Computed values

| formula | symmetry | system | observed | theory | remark | result |
|---|---|---|---|---|---|---|
| GeSi4C | Imm2 | - | - | GFN1-xTB (tight binding) | - | min. optical phonon freq. at Γ (imag. as negative) 95.83 cm^-1 |
| Na3SbS4 | I-43m | -1% uniaxial strain along [111] | - | PBEsol | - | min. optical phonon freq. at Γ (imag. as negative) 63.74 cm^-1; average high-frequency dielectric constant 5.085; n_avg (long-wavelength limit, mean over directions) 2.255 |
| Al3V3N8 (aluminum vanadium nitride) | P-6 | - | - | PET-OMat-S (machine-learned potential) | - | min. optical phonon freq. at Γ (imag. as negative) 80.07 cm^-1 |
| RuIrSi4 (ruthenium iridium silicide) | P4/mmm | - | - | PBEsol | - | min. optical phonon freq. at Γ (imag. as negative) 85.87 cm^-1 |
| InAuO (indium gold oxide) | P4/mmm | - | - | SevenNet-0 (machine-learned potential) | doubtful: it relaxed to a cell whose proportions differ from the given one's by over 8% | min. optical phonon freq. at Γ (imag. as negative) -60.94 cm^-1 |
| Ti3Sn | Fm-3m | - | - | r2SCAN | - | min. optical phonon freq. at Γ (imag. as negative) 165.6 cm^-1 |
| tetragonal HfO2 | - | external pressure of 8 GPa | - | PBE | doubtful | min. optical phonon freq. at Γ (imag. as negative) 107.4 cm^-1; birefringence n∥ − n⊥ relative to the optic axis -0.099 |
| antifluorite Rb2S | Fm-3m | (001) biaxial strain, ε = -2% | - | MACE-MPA-0 (machine-learned potential) | - | min. optical phonon freq. at Γ (imag. as negative) 75.12 cm^-1 |
| InBN2 | P-4m2 | +1.5% uniaxial strain along [110] | - | PBE+D3(BJ) | - | min. optical phonon freq. at Γ (imag. as negative) 242.6 cm^-1 |
| alpha-Ga2O3 | R-3c | +2% biaxial strain in the (0001) plane | - | PET-OMat-S (machine-learned potential) | - | min. optical phonon freq. at Γ (imag. as negative) 135.4 cm^-1 |
| rutile GeO2 | - | uniaxial strain ε = +2% along [100] | unstrained GeO2 (P42/mnm): electronic permittivity 4.1 (in the basal plane); unstrained GeO2 (crystalline, 6-coordinated Ge, P42/mnm): refractive index 2.016 (at 589 nm, mean over crystal directions if anisotropic) | PBEsol | - | min. optical phonon freq. at Γ (imag. as negative) 158.7 cm^-1; average high-frequency dielectric constant 4.436; n_avg (long-wavelength limit, mean over directions) 2.106 |
| NaLaAl2As2 (sodium lanthanum aluminum arsenide) | Pm | - | - | PET-OMAD-S (machine-learned potential) | - | min. optical phonon freq. at Γ (imag. as negative) 80.00 cm^-1 |